Computed values

## niobium molybdenum oxide (NbMoO4) (C2/m), +2.4% biaxial strain in the (010) plane
r²SCAN results
volume per atom: 12 Å³ per atom

## ilmenite-type SnMnO3 (R-3), -0.75% biaxial strain in the (0001) plane
GGA-PBE results
volume per atom: 12 Å³ per atom
measured: unstrained SnMnO3 (R-3): volume 12.02 Å³/atom (diffraction)

## Ruddlesden-Popper ZrBa2O4
PET-OMAD-S+D3(BJ) (machine-learned potential) results
volume per atom: 16 Å³ per atom
measured: volume 17.16 Å³/atom (diffraction)

## NiCu9 intermetallic (P-6m2), +1% uniaxial strain along [11-20]
MACE-MPA-0 (machine-learned potential) results
volume per atom: 12 Å³ per atom

## Cd4TeSSe2 (P3m1), +3% biaxial strain in the (0001) plane
Stillinger-Weber (force field) results
volume per atom: 30 Å³ per atom

## SbSBr (Pnma), -1.2% biaxial strain in the (100) plane
PET-MAD-S 1.6+D3(BJ) (machine-learned potential) results
volume per atom: 27 Å³ per atom
measured: unstrained SbSBr (Pnma): volume 26.01 Å³/atom (diffraction)

## hcp Ag, started as hcp
EAM (force field) results
volume per atom: 17 Å³ per atom
measured: volume 17.81 Å³/atom (diffraction)

## Ti2N2O (Cmc21)
MACE-MPA-0+D3(BJ) (machine-learned potential) results
volume per atom: 16 Å³ per atom

## rubidium lithium tantalum oxide (RbLiTa2O6) (Fm-3m)
AM05 results
volume per atom: 13 Å³ per atom

## AlGaPSb (Pmm2)
SevenNet-0 (machine-learned potential) results
volume per atom: 25 Å³ per atom

## La6CdInC2 (P4/mmm), +0.8% biaxial strain in the (110) plane
MACE-MPA-0 (machine-learned potential) results
volume per atom: 28 Å³ per atom

## molybdenum rhenium sulfide (MoReS4) (P-6m2)
rev-vdW-DF2 results
volume per atom: 18 Å³ per atom

## lanthanum silver oxide (LaAgO3) (Pm-3m)
GGA-PBEsol results
volume per atom: 13 Å³ per atom

## Pb2HfTiO6 (P4mm), +1.6% biaxial strain in the (001) plane
MACE-MPA-0 (machine-learned potential) results
volume per atom: 14 Å³ per atom

## NiCu7 intermetallic (Fm-3m), -1% biaxial strain in the (001) plane
GFN1-xTB (tight binding) results
volume per atom: 14 Å³ per atom

## tantalum tungsten oxide (Ta3WO8) (P2/m)
GGA-PBE results
volume per atom: 12 Å³ per atom

## FeCo2Ni3 intermetallic (C2/m), at 10 GPa
EAM (force field) results
volume per atom: 11 Å³ per atom

## Ta2Co (I4/mcm), -2% biaxial strain in the (001) plane
GGA-PBE results
volume per atom: 15 Å³ per atom
measured: unstrained Ta2Co (I4/mcm): volume 15.49 Å³/atom (diffraction)

## Pt4GeV (P-6m2), +2.4% biaxial strain in the (0001) plane
AM05 results
volume per atom: 15 Å³ per atom

## SnSi3O8 (C2/m), -3% biaxial strain in the (010) plane
rigid-ion Morse (force field) results
volume per atom: 9 Å³ per atom

## hafnium nitride (Hf2N) (P4_2/mnm), at 4 GPa
r²SCAN results
volume per atom: 15 Å³ per atom

## Si3C2Ge (P3m1)
GFN1-xTB (tight binding) results
volume per atom: 15 Å³ per atom

## La2Co2O3Se2 (I4/mmm), no spin
GGA-PBEsol results
volume per atom: 15 Å³ per atom
measured: La2Co2O3Se2 (I4/mmm): volume 16.84 Å³/atom (300 K, diffraction)

## platinum sodium antimonide (Pt4Na7Sb) (R3)
PET-MAD-S 1.6 (machine-learned potential) results
volume per atom: 25 Å³ per atom